Crystal & Symmetry & Case & Method & Remark & Result & measured \\
\hline
Sn2GeSi & R3m & - & PBE & - & energy of formation 0.12 eV per atom & - \\
ZrRuN2 & R-3m & -1.5% uniaxial strain along [11-20] & optB88-vdW & - & energy relative to the unstrained cell 3.380 meV/atom; uniaxial stress, positive in tension -6.669 GPa & - \\
InMnO3 & P63/mmc, hexagonal & -1.6% biaxial strain in the (0001) plane & PBEsol & not the ground state & volume 11.3 Å³ per atom & - \\
HgCl (mercurous chloride) & I4/mmm, tetragonal & +2% biaxial strain in the (100) plane, other dimensions held & LDA & - & calculated band gap 1.99 eV & unstrained HgCl (I4/mmm): band gap 3.5 eV \\
BaBrI & P3m1, trigonal & - & LDA & - & shear modulus (Hill average) 5.21 GPa; Young's modulus (Hill average) 13.95 GPa; elastic constant C11 32.45 GPa; elastic constant C12 13.19 GPa; elastic constant C13 11.57 GPa & - \\
ordered Hg0.5Zn0.5Te & P3m1, trigonal & +0.75% biaxial strain in the (0001) plane & LDA & - & energy relative to the unstrained cell 0.932 meV/atom; mean in-plane stress, positive in tension 0.640 GPa & - \\
CrF2 & P21/c & - & CHGNet 0.3.0+D3(BJ) (machine-learned potential) & - & volume 13.0 Å³ per atom & volume 12.96 Å³/atom (diffraction) \\
wurtzite Si0.5Ge0.5 & - & - & LDA & - & density 3.998 g/cm³; mean distance to the nearest neighbour 2.382 Å; lattice constant a 3.881 Å; lattice constant c 6.413 Å; shortest distance from Si to another atom 2.382 Å & - \\
VAsH & Cmmm, orthorhombic & - & PBEsol & not the ground state & net moment 0.00 μB per atom & - \\
SrMgGe & F-43m, cubic & on the lattice of CaMgGe & PBEsol & - & mean electron mass 0.41 electron masses & - \\
rock-salt strontium sulfide & Fm-3m, cubic & - & PBE0@PBE & - & calculated band gap 4.24 eV & band gap 4.1 eV (298 K) \\
perovskite potassium zinc fluoride & Pm-3m, cubic & -2.25% uniaxial strain along [001] & PBE & - & energy relative to the unstrained cell 2.438 meV/atom; uniaxial stress, positive in tension -2.359 GPa & - \\